Calculated properties

r²SCAN gives tetragonal Ni12P5 an average volume per atom of 10.8 Å^3/atom. In the lab, Ni12P5 (I4/m) shows a volume of 11.15 Å³/atom (diffraction).